Ta2TiN3 [P-6] was studied in PET-OMat-S (machine-learned potential), where its volume equals 11 Å3/atom.
Within PET-OMAD-S (machine-learned potential), Ru2CuAl6 [C2/m] is found to have a volume of 14 Å3/atom.
Within GGA-PBEsol, MgZnO2 [Pmc2_1] is found to have a volume of 12 Å3/atom.
Within GGA-PBE, GeSi2O6 [C2] (+1.5% biaxial strain parallel to (100)) is found to have a volume of 14 Å3/atom.
PbCaHf2O6 [P4/mmm] (at 1.5 GPa) was studied in PET-MAD-S 1.6 (machine-learned potential), where its volume equals 14 Å3/atom.
When unstrained Al2O3 (R-3c) is measured, the volume is 8.47 Å³/atom (diffraction). α-Al2O3 [R-3c] (-2.4% biaxial strain parallel to (0001)) was studied in SevenNet-0 (machine-learned potential), where its volume equals 8 Å3/atom.
Experiment gives ErS (Fm-3m) a volume of 20.15 Å³/atom (diffraction). NaCl-type ErS was studied in r²SCAN (remark: not the ground state), where its volume equals 21 Å3/atom.
Within GFN1-xTB (tight binding), GeSi3 [P3m1] is found to have a volume of 23 Å3/atom.
HgZn2Sn3P6 [P-4m2] was studied in GGA-PBE, where its volume equals 24 Å3/atom.
InGaSbBi [R3m] (+3% biaxial strain parallel to (10-10)) was studied in PET-MAD-S 1.6 (machine-learned potential), where its volume equals 35 Å3/atom.
Within GFN1-xTB (tight binding), In2AlP3 [P3m1] (+1% biaxial strain parallel to (11-20)) is found to have a volume of 25 Å3/atom.
Within GGA-PBEsol, Ca2ZrTiO6 [P4/mmm] is found to have a volume of 13 Å3/atom.
In the lab, YAs (Fm-3m) shows a volume of 24.21 Å³/atom (diffraction). rock-salt YAs [Fm-3m] was studied in MACE-MPA-0 (machine-learned potential), where its volume equals 25 Å3/atom.
Within GFN1-xTB (tight binding), Si3C2Ge [P3m1] (at 3 GPa) is found to have a volume of 15 Å3/atom.
Within GGA-PBEsol, HfZr2TiN4 [C2/m] is found to have a volume of 11 Å3/atom.
GaVGe2 [R3m] (at 3 GPa) was studied in LDA, where its volume equals 15 Å3/atom.